First-principles data

TaRbSCl4 (space group #5), (010) in-plane biaxial strain of +1% | PBEsol | a 11.73 Å | cell parameter along the b axis 5.066 Å | lattice constant c 7.097 Å | crystal density 3.736 g/cm³ | average distance from each atom to its closest neighbor 2.460 Å | d_min(Cl–first shell) 2.361 Å
intermetallic Ru2RhPt (space group #10) | r2SCAN | a 4.676 Å | cell parameter along the b axis 2.700 Å | lattice constant c 4.697 Å | crystal density 14.85 g/cm³ | average distance from each atom to its closest neighbor 2.700 Å | conventional unit cell angle β 109.4 °
α-NaFeO2-type HfSrN2, (0001) in-plane biaxial strain of -2% | r2SCAN | a 3.269 Å | lattice constant c 17.85 Å | crystal density 8.868 g/cm³ | average distance from each atom to its closest neighbor 2.321 Å | d_min(Sr–first shell) 2.604 Å | d_max from Sr to its first coordination shell 2.604 Å [observed: unstrained HfSrN2 (R-3m): a = 3.345, c = 17.678 Å (powder X-ray diffraction)]
intermetallic Fe2Ni2Al (space group #166) | r2SCAN | a 3.990 Å | lattice constant c 12.64 Å | crystal density 7.321 g/cm³ | average distance from each atom to its closest neighbor 2.448 Å
vanadium molybdenum telluride V2MoTe6 (space group #12), -2.25% axial strain in the [010] direction | r²SCAN+D3(BJ) | a 17.25 Å | cell parameter along the b axis 3.470 Å | lattice constant c 8.047 Å | crystal density 7.180 g/cm³ | average distance from each atom to its closest neighbor 2.618 Å | d_min(Te–first shell) 2.545 Å
barium indium aluminum oxide Ba2InAlO5 (space group #74) | r2SCAN | a 5.860 Å | cell parameter along the b axis 15.33 Å | lattice constant c 6.134 Å | crystal density 5.983 g/cm³ | average distance from each atom to its closest neighbor 2.083 Å
V2Ba2Se2OF2 (space group #139) | r2SCAN (remark: not the ground state) | a 4.286 Å | lattice constant c 19.00 Å | crystal density 5.599 g/cm³ | average distance from each atom to its closest neighbor 2.497 Å
intermetallic NiAgCu3 (space group #44), (001) in-plane biaxial strain of +3% | r2SCAN | a 2.785 Å | cell parameter along the b axis 3.400 Å | lattice constant c 13.37 Å | crystal density 9.369 g/cm³ | average distance from each atom to its closest neighbor 2.490 Å | d_min(Ag–first shell) 2.665 Å
sodium tantalum nitride NaTaN2 (space group #166), under 10 GPa | r2SCAN | a 3.082 Å | lattice constant c 16.29 Å | crystal density 8.622 g/cm³ | average distance from each atom to its closest neighbor 2.168 Å | d_min(Ta–first shell) 2.088 Å | d_max from Ta to its first coordination shell 2.088 Å [observed: NaTaN2 (R-3m) at ambient pressure: a = 3.13, c = 17.013 Å (293 K, powder X-ray diffraction)]
AlGaZnS2O2 (space group #5), (001) in-plane biaxial strain of +2% | HSE06 | a 6.903 Å | cell parameter along the b axis 9.488 Å | lattice constant c 4.888 Å | crystal density 3.584 g/cm³ | average distance from each atom to its closest neighbor 1.980 Å | d_min(Al–first shell) 1.784 Å
Ga2Al3P2Sb3 (space group R3m) | r2SCAN | a 4.152 Å | lattice constant c 51.15 Å | crystal density 4.225 g/cm³ | average distance from each atom to its closest neighbor 2.485 Å
ordered HgSe0.8Te0.2 (space group #160), +2.4% axial strain in the [0001] direction | r2SCAN | a 4.395 Å | lattice constant c 55.55 Å | crystal density 7.753 g/cm³ | average distance from each atom to its closest neighbor 2.700 Å | d_min(Se–first shell) 2.665 Å | d_max from Se to its first coordination shell 2.706 Å
intermetallic Ca2IrZn6 (space group #164) | r2SCAN | a 5.534 Å | lattice constant c 6.012 Å | crystal density 6.921 g/cm³ | average distance from each atom to its closest neighbor 2.688 Å
α-Sr | PBEsol | a 5.921 Å | crystal density 2.803 g/cm³ | average distance from each atom to its closest neighbor 4.187 Å | average bond length from Sr to its 12 closest atoms 4.187 Å [observed: a = 6.06 Å (fcc, 298 K), density = 2600 kg/m³ (α, fcc, 293 K)]
LiNbO3-type ZnGeO3 (space group R3c), +1% uniaxial strain along [11-20] | r2SCAN | a 5.016 Å | lattice constant c 13.02 Å | crystal density 6.489 g/cm³ | average distance from each atom to its closest neighbor 1.894 Å | d_min(Ge–first shell) 1.871 Å | d_max from Ge to its first coordination shell 1.963 Å
In3AgP2Te2 (space group #115) | r2SCAN | a 4.325 Å | lattice constant c 12.68 Å | crystal density 5.388 g/cm³ | average distance from each atom to its closest neighbor 2.656 Å
InSeO3F (space group #11) | HSE06 | a 4.250 Å | cell parameter along the b axis 6.765 Å | lattice constant c 6.326 Å | crystal density 4.785 g/cm³ | average distance from each atom to its closest neighbor 1.830 Å | conventional unit cell angle β 95.65 °
CdKSbCl6 (space group #149), (0001) in-plane biaxial strain of -1% | r2SCAN | a 6.816 Å | lattice constant c 6.901 Å | crystal density 2.907 g/cm³ | average distance from each atom to its closest neighbor 2.697 Å | d_min(Cl–first shell) 2.637 Å | d_max from Cl to its first coordination shell 2.668 Å
FeCo4Ni (space group P3m1) | r2SCAN | a 2.474 Å | lattice constant c 12.32 Å | crystal density 8.904 g/cm³ | average distance from each atom to its closest neighbor 2.467 Å
intermetallic Pt5Au (space group #123) | r2SCAN | a 2.792 Å | lattice constant c 12.04 Å | crystal density 20.73 g/cm³ | average distance from each atom to its closest neighbor 2.783 Å | d_min(Pt–first shell) 2.780 Å | d_max from Pt to its first coordination shell 2.883 Å
ordered Hf0.25Zr0.75P (space group #221) | r2SCAN | a 5.275 Å | crystal density 6.519 g/cm³ | average distance from each atom to its closest neighbor 2.637 Å
barium nickel fluoride BaNiF6 (space group #166) | r2SCAN | a 7.320 Å | lattice constant c 6.965 Å | crystal density 4.779 g/cm³ | average distance from each atom to its closest neighbor 1.904 Å | d_min(F–first shell) 1.776 Å | d_max from F to its first coordination shell 1.776 Å
ordered Bi2S0.5Se2.5 (space group #12) | r2SCAN | a 18.37 Å | cell parameter along the b axis 4.164 Å | lattice constant c 8.242 Å | crystal density 6.829 g/cm³ | average distance from each atom to its closest neighbor 2.764 Å | conventional unit cell angle β 103.0 °
stannite SnHgCu2Te4, (001) in-plane biaxial strain of +1.5% | r2SCAN | a 6.352 Å | lattice constant c 12.14 Å | crystal density 6.487 g/cm³ | average distance from each atom to its closest neighbor 2.656 Å | d_min(Sn–first shell) 2.816 Å | d_max from Sn to its first coordination shell 2.816 Å [observed: unstrained SnHgCu2Te4 (stannite, I-42m): density = 6.76 g/cm³ (300 K, X-ray); unstrained SnHgCu2Te4 (tetragonal, I-42m): a = 6.191 Å]